MS2 predicts that brownmillerite-type Sr2Co2O5 in #46 has an average volume per atom of 13.0 Å3/atom. Experiment gives it a volume of 13.36 Å³/atom (diffraction). PBE gives CdI2-type MgI2 in P-3m1 an average volume per atom of 40.1 Å3/atom. When it is measured, the volume is 34.18 Å³/atom (150 K, diffraction). r²SCAN0 gives orthorhombic IrSi an average volume per atom of 13.8 Å3/atom. In the lab, it shows a volume of 13.99 Å³/atom (diffraction). LDA predicts that monoclinic TaNi3 has an average volume per atom of 11.6 Å3/atom. Measurements on TaNi3 (Pmmn) find a volume of 12.34 Å³/atom (diffraction). HSE06 gives Cs3Nb2AsSe11 in Cc an average volume per atom of 33.8 Å3/atom. Experiment gives it a volume of 31.08 Å³/atom (diffraction). PBEsol predicts that gamma′-Fe4N in #221 has an average volume per atom of 10.0 Å3/atom. In experiments on Fe4N (P-43m), the volume is 10.89 Å³/atom (diffraction). HSE06 predicts that YCl3 in #12 has an average volume per atom of 35.5 Å3/atom. Experiment gives YCl3 (C2/m) a volume of 31.05 Å³/atom (diffraction). rVV10 predicts that K2Te in #225 has an average volume per atom of 45.0 Å3/atom. When it is measured, the volume is 45.15 Å³/atom (diffraction).